titanium digermanide (TiGe<sub>2</sub>) [I4/mmm] by DFT (r2SCAN) => atomic volume 16.1 Å³/atom [measured: TiGe2 (Fddd): volume = 15.97 Å³/atom (diffraction)]
dicobalt germanide (Co<sub>2</sub>Ge) [Pnma], -0.75% uniaxial strain along [100] by DFT-PBE => atomic volume 11.6 Å³/atom